Crystal, Space group, Case, Method, Remark, Calculated energy band gap [eV], lab value
In8Te2Se5S, Pm, -, HSE, -, 0.99, -
InGaO3, R-3, "+1.6% uniaxial strain along [0001], other dimensions held", GGA-PBEsol, -, 1.63, "unstrained InGaO3 (β-Ga2O3 type, C2/m): band gap = 3.3 eV (approximate)"
2H-WSe2, P6_3/mmc, under biaxial strain of +4.5% in the (0001) plane, HSE06@PBE, -, 1.06, WSe2 (P63/mmc): band gap = 1.2 eV (n-type)
B4 MgO, -, -, HSE03, -, 4.83, "MgO (magnesia, Fm-3m): band gap = 7.8 eV"
Al2GaAs3, Imm2, under 3 GPa, DFT-LDA, -, 1.25, -
Ta2VN3, P-6, -1.5% biaxial strain in the (0001) plane, LAK, -, 0.00, -
MgInAlO4, R3m, +2% uniaxial strain along [1-100], PBE+D3(BJ), -, 2.38, -
chalcopyrite ZnSiAs2, I-42d, "-3% biaxial strain in the (100) plane, other dimensions held", HSE06@PBE, -, 1.51, "unstrained ZnSiAs2 (chalcopyrite, I-42d): band gap = 1.7 eV (300 K, direct)"
SnAl4O8, C2/m, under biaxial strain of +1.5% in the (001) plane, HSE06+D3(BJ)-ATM, -, 5.25, -
Sb2Te3, R-3m, under 1 GPa, DFT-LDA, -, 0.00, Sb2Te3 (R-3m) at ambient pressure: band gap = 0.3 eV (300 K)
HfTiN2, Pmmn, "-3% biaxial strain in the (001) plane, other dimensions held", GGA-PBE, -, 0.00, -
RbSbF6, R-3, under biaxial strain of +2.4% in the (10-10) plane, GW (G0W0 from PBEsol), -, 9.49, -
SnZrS2Se2, -, atomically thin sheet, HSE, -, 0.50, -
Al2CoNb, P4/mmm, NM calculation, DFT-LDA, -, 0.00, -
ZrHfSe4, I-4m2, -, GGA-PBE, doubtful: the gap is so narrow that the bands may be crossed or inverted, 0.06, -
AlLuO3, C2/m, -, HSE06@PBE, -, 6.06, -
monoclinic HfO2, -, under biaxial strain of +3% in the (100) plane, GGA-PBE, -, 3.91, "unstrained HfO2 (monoclinic, P21/c): band gap = 6.0 eV (approximate)"
SnTa3Te6, P6_3/mcm, -, r²SCAN, -, 0.00, -
PtCoFe6, P4/mmm, -1% uniaxial strain parallel to [110], revPBE, -, 0.00, -
InGaZnO4, R3m, -, HSEsol, -, 2.90, "InGaZnO4 (R-3m): band gap = 3.27 eV (powder, optical gap)"
Mo2WSi6, C222, -2.4% uniaxial strain parallel to [001], TPSS, -, 0.00, -
InB2N3, Cmc2_1, under biaxial strain of +1.5% in the (100) plane, PBE0@PBE, -, 2.32, -
VSSe, -, "atomically thin sheet, biaxially strained in plane by +0.5%", HSE, -, 0.89, -
Cd2AsBr, -, "sheet, +2.4% uniaxial strain in its plane, at right angles to a shortest lattice vector", GGA-PBE, -, 0.00, -
zinc-blende SiGe, F-43m, at 2 GPa, HSE06@PBE, -, 1.02, "Si0.5Ge0.5 (alloy, amorphous): optical gap = 1.45 eV (film, hydrogenated a-Si,Ge:H, about 50 at.% Ge, glow discharge, Tauc plot)"
BiScY2O6, R3, -, PBEsol0, -, 4.87, -
GaIn5S6, -, "atomically thin sheet, at the lattice parameters of In5GaSe6", HSE06@PBE, -, 1.78, -
Li2ClBr, R-3m, -, GW (G0W0 from PBE), -, 7.36, -
NbMoS3, P21/m, -, GFN1-xTB (tight binding), -, 0.00, -
MgI2, R-3m, -, GW (G0W0 from PBE), -, 4.87, -
BAs, P6_3/mmc, "under biaxial strain of +1% in the (0001) plane, other dimensions fixed", DFT-LDA, -, 0.00, unstrained BAs (F-43m): band gap = 1.8 eV (approximate value)
Zr2PbBaO6, Amm2, -, BLYP, -, 3.37, -